Calculated properties

- ordered PbS0.5Se0.5 in P4/nmm, started as Pmn21: MACE-MPA-0 (machine-learned potential) (remark: doubtful: it includes the strain energy of another functional's geometry) energy relative to the P4/nmm structure 0.17 meV/atom
- orthorhombic vanadium(III) phosphate in Cmcm: GGA-PBEsol (remark: not the ground state) volume 10.6 Å³/atom; vs experiment: volume = 10.65 Å³/atom (diffraction)
- Fe2Co3Pt3 in P-4m2: GGA-PBE lattice constant a 3.743 Å, lattice constant c 7.487 Å, density 13.84 g/cm³, mean distance to the nearest neighbour 2.605 Å, shortest distance from Co to its first shell of neighbours 2.590 Å, longest distance from Co to its first shell of neighbours 2.700 Å
- Ge2BiInS5 in P3m1: r²SCAN+rVV10 shear modulus (Hill average) 16.01 GPa, Young's modulus (Hill average) 42.23 GPa, elastic constant C11 86.37 GPa, elastic constant C12 53.59 GPa, elastic constant C13 24.86 GPa, elastic constant C33 33.25 GPa
- ordered W0.5Mo0.5Ru3 in P-6m2, +1% biaxial strain in the (0001) plane: PET-OMat-S (machine-learned potential) volume 14.5 Å³/atom
- MnFePtNi in P4mm, -0.8% biaxial strain in the (110) plane: revTPSS density of states within about 0.2 eV of the Fermi level 0.643 states/eV per atom, mean Fermi velocity 4.062 10⁵ m/s, spin polarisation near the Fermi level -43.97 %, largest spin moment on one atom 3.528 μB
- CuPt-ordered InGaSb2 in R3m: MACE-MPA-0 (machine-learned potential) shear modulus (Hill average) 20.96 GPa, Young's modulus (Hill average) 54.37 GPa, energy relative to the P3m1 structure 4.22 meV/atom, Poisson's ratio (Hill average) 0.297, Vickers hardness (empirical estimate) 3.165 GPa, longitudinal speed of sound in a polycrystal 3.669 km/s
- B2 cesium iodide: GGA-PBEsol theoretical smallest direct gap 3.902 eV; vs experiment: band gap = 6.4 eV
- CoIrGeSi in Pmm2: WC density of states within about 0.2 eV of the Fermi level 0.499 states/eV per atom, mean Fermi velocity 3.591 10⁵ m/s, largest spin moment on one atom 0.578 μB
- Al2GeSiO7 in Cm: r²SCAN (remark: doubtful: it includes the strain energy of another functional's geometry) formation energy -2.76 eV/atom
- Sr2BiTaO6 in Amm2, -1% biaxial strain in the (010) plane: GGA-PBEsol longest distance from Bi to its first shell of neighbours 2.324 Å, strain normal to the (010) plane 0.951 %
- Hg4ZnSeTe4 in I-4: r²SCAN theoretical band gap 0.00 eV